First-principles data

| compound | space group | system | experimental value | method | remark | result |
|---|---|---|---|---|---|---|
| CoRu3Hf4 | Pmmm, #47 | (001)-plane biaxial strain: -1% | - | MS0 | - | calculated band gap 0.00 eV |
| NbSr2N3 | C2/c, #15 | (001)-plane biaxial strain: +1% | NbSr2N3 (C2/c): a = 5.986, b = 11.227, c = 12.546 Å (cell quoted from ICSD 51028, on the paper's own axes) | HSE06 | - | length of lattice vector a 6.073 Å; unit cell dimension b 11.34 Å; c lattice constant 12.47 Å; density 4.798 g/cm^3; average nearest-neighbour interatomic distance 2.145 Å; shortest center-to-vertex distance in the Sr coordination polyhedron 2.603 Å |
| ThSF2 | Pmmn, #59 | - | - | HSE06 | doubtful: it includes the strain energy of another functional's geometry | formation enthalpy -3.53 eV atom⁻¹ |
| CoMnC2 | Pm, #6 | - | - | PBEsol | - | formation enthalpy 0.42 eV atom⁻¹ |
| Ag5Co2S4Br | Imm2 | - | - | optPBE-vdW | - | net magnetization 0.00 Bohr magnetons per atom |
| RuHfTa6 | Pmmm, #47 | - | - | r²SCAN | - | density 15.92 g/cm^3; average nearest-neighbour interatomic distance 2.819 Å |
| Re2Ta2S6TeSe | Cm, #8 | - | - | HSE06 | - | formation enthalpy -0.78 eV atom⁻¹ |
| Nb6Mg3Ag | Amm2 | on the lattice of Nb6AgHg3 | - | r²SCAN | - | density of states N(E) averaged over approximately E_F ± 0.2 eV 0.711 states/eV per atom; G_H 43.38 GPa; VRH Young's modulus 113.6 GPa; polycrystalline Poisson's ratio ν (Hill average) 0.309; polycrystalline longitudinal sound velocity 4.905 km s⁻¹; transverse sound velocity v_t of the polycrystalline aggregate 2.578 km s⁻¹ |
| SnCl3Br | Pmn21, #31 | - | - | DD-r²SCANH | - | calculated minimum direct band gap 6.684 eV |
| HfTiSn2S8 | P3m1 | - | - | r²SCAN+D3(BJ) | - | formation enthalpy -1.14 eV atom⁻¹ |
| SiS2-type beryllium dibromide | - | - | - | LDA+SOC | - | conduction-band effective mass 0.32 m0 |
| Sn2ZnMgP4O16 | C2/m, #12 | - | - | HSE06 | - | calculated minimum direct band gap 4.970 eV |
| Al2Fe5 | R-3m, #166 | - | - | r²SCAN | doubtful: it includes the strain energy of another functional's geometry | formation enthalpy -0.19 eV atom⁻¹ |
| BiSbS3 | C2/m, #12 | - | - | r²SCAN+D3(BJ) | - | mean atomic volume 25.4 Å^3/atom |
| Pt5Co2Fe | Cmmm, #65 | - | - | SevenNet-0 (machine-learned potential) | without LO-TO splitting | maximum zone-center phonon frequency (no LO-TO splitting) 171 cm⁻¹ |
| SbAsTe3 | P21/m, #11 | - | - | PET-OMat-S+D3(BJ) (machine-learned potential) | - | mean atomic volume 30.5 Å^3/atom |
| Li2PtH6 | Fm-3m | -2% uniaxial strain along [110] | - | LDA | - | mean atomic volume 7.6 Å^3/atom |
| ZnCu2O4 | I41/a, #88 | (001)-plane biaxial strain: -1.2% | - | PET-MAD-S 1.6 (machine-learned potential) | - | mean atomic volume 9.5 Å^3/atom |
| chalcopyrite BeCN2 | - | - | - | PBEsol | - | bulk modulus 330 GPa |
| LiCo2Si | Fm-3m, #225 | - | - | HSEsol | - | bulk modulus 212 GPa |
| XeF3 | P21/c, #14 | - | - | r²SCAN+D4 | - | calculated minimum direct band gap 3.797 eV |
| Pt4YCa3 | I4/mmm, #139 | uniaxial [001] strain of -1.5% | - | PBEsol | - | density of states N(E) averaged over approximately E_F ± 0.2 eV 0.312 states/eV per atom; elastic strain energy 1.045 meV per atom; stress along the uniaxial loading direction (positive for tension) -1.100 GPa |
| InPtTi | P63/mmc, #194 | - | - | LDA | - | mean atomic volume 16.6 Å^3/atom |
| SnCdNaKS4 | I-4, #82 | +1.5% [100]/[001] shear strain | - | DD-RSH-CAM | - | calculated band gap 3.79 eV |